crystal  space group  method  result  measured
orthorhombic CaNb3O6  Immm  r2SCAN shifted to the HSE06 gap  theoretical onset energy in excess of the band gap E_g 0.10 eV; direct absorption edge (α = 10 μm⁻¹) 0.72 eV; 589 nm absorption coefficient due to k-conserving transitions 19 per μm; photovoltaic efficiency limit of a 0.5 μm film from direct optical transitions 12.7 %  -
orthorhombic MnSbO4  Cmmm  HSE06 hybrid DFT  theoretical minimum vertical gap between the valence and conduction bands 3.45 eV; theoretical electronic band gap E_g with SOC included 3.36 eV  -
orthorhombic Ca5PtAg2  Pbam  r2SCAN meta-GGA  ⟨V_Bader⟩(Ca) 16.9 Å3; ⟨V_Bader⟩(Pt) 49.6 Å3; ⟨V_Bader⟩(Ag) 47.8 Å3  -
triclinic ordered ReTe1.5S0.5  P-1  r2SCAN+rVV10  Re–S nearest-neighbor distance 2.34 Å; Re–Te nearest-neighbor distance 2.59 Å  -
trigonal Ba2PtSn6  P-3m1  r2SCAN meta-GGA  plasma frequency 3.84 eV; root mean square (RMS) electron velocity on the Fermi surface 6.78 ×10⁵ m/s; resistivity–mean free path product (ρλ) 24.2 ×10⁻¹⁶ Ω m²; minimum plasma frequency 3.47 eV; maximum Drude plasma frequency 4.01 eV; resistivity × MFP along the best axis 22.3 ×10⁻¹⁶ Ω m²  -
orthorhombic SrAgGa2Si  Imm2  r2SCAN meta-GGA  E_f -0.38 eV/atom  -
CsPuGeS3  P21/m  HSE06 hybrid DFT  theoretical bandgap energy 1.39 eV  -
skippenite (Bi2TeSe2)  -  r2SCAN+rVV10 shifted to the HSE06 gap  n(0) 4.43; high-frequency dielectric constant 19.6; 589 nm refractive index 6.03; birefringence Δn at long wavelengths 0.209; Δn(589 nm) 0.695; direct absorption edge (α = 1 μm⁻¹) 1.36 eV  -
cubic MgUF6  Fm-3m  r2SCAN+U  VBM offset between the two spin channels 3.93 eV; energy of the other spin channel's band edge above the conduction band minimum 0.68 eV  -
Li2Sr8B20O36(B2O5)(OH)2  P-1  r2SCAN meta-GGA  atomic volume 10.4 Å³ per atom  volume 10.34 Å³/atom (293 K, diffraction)
tetragonal RaAg2GeS4  I-42m  r2SCAN + SOC  energy separation of the spin-split valence bands 0.00 meV; spin-orbit-induced spin splitting in the conduction band 0.00 meV  -
orthorhombic NaCdIn2  Cmcm  r2SCAN meta-GGA  imaginary part of the interband dielectric function at 3 eV 12; imaginary part of the interband dielectric function at 5 eV 2.0  -
ThCuSnH  P-3m1  r2SCAN meta-GGA  Cu–H nearest-neighbor distance 1.65 Å; Th–H nearest-neighbor distance 2.54 Å; Cu–Sn nearest-neighbor distance 2.55 Å; Th–Sn nearest-neighbor distance 3.20 Å  -
hexagonal ZrIr6Si4  P-6m2  r2SCAN meta-GGA  stiffness matrix element C11 429 GPa; stiffness matrix element C12 189 GPa; stiffness matrix element C13 205 GPa; stiffness matrix element C33 412 GPa; stiffness matrix element C44 95.4 GPa  -
rhombohedral Sr2Ag2Zn15  R-3m  r2SCAN meta-GGA  shortest Zn–Zn distance 2.59 Å; Ag–Zn nearest-neighbor distance 2.77 Å; Sr–Ag nearest-neighbor distance 3.12 Å  -
monoclinic K2Na2CeS4  C2/m  r2SCAN+rVV10 shifted to the HSE06 gap  refractive index n at 25° from [100] (λ = 589 nm) 2.03; n (E ∥ b, λ = 589 nm) 2.27; index of refraction at 589 nm for light polarized 62° from the c-axis 2.29  -
Ag2BiSnSe4  R3m  r2SCAN meta-GGA  DOS(E_F) 0.44 per eV per atom  -
tetragonal ZrNbGe2Sb2  P4mm  r2SCAN meta-GGA  theoretical bandgap energy 0.00 eV  -
rhombohedral Hf2CS  R3m  r2SCAN meta-GGA  occupation n_5d per Hf atom 3.0; occupation n_2p per C atom 3.3; occupied C 2p band centre relative to E_F -4.22 eV; occupation n_3p per S atom 4.6; occupied S 3p band centre relative to E_F -5.79 eV  -
orthorhombic ScRuIn  Cmcm  r2SCAN meta-GGA  ⟨V_Bader⟩(Sc) 11.6 Å3; ⟨V_Bader⟩(Ru) 22.0 Å3; ⟨V_Bader⟩(In) 22.2 Å3  -
Tc3P  I-42m  r2SCAN meta-GGA  maximum ρλ over the transport axes 29.4 ×10⁻¹⁶ Ω m²  -
C12H19NOZn  P-1  r2SCAN+rVV10  stiffness matrix element C44 7.0 GPa; stiffness matrix element C55 2.8 GPa; stiffness matrix element C66 6.0 GPa; stiffness matrix element C14 -1.7 GPa; stiffness matrix element C15 -1.8 GPa; stiffness matrix element C16 -0.2 GPa  -
TiTaW3  Cm  r2SCAN meta-GGA  atomic volume 16.3 Å³ per atom  -
trigonal BaPa2S6  P-31m  r2SCAN+rVV10  effective mass of holes in the a–b plane 0.78 m0; m_h* (∥ c) 1.4 m0  -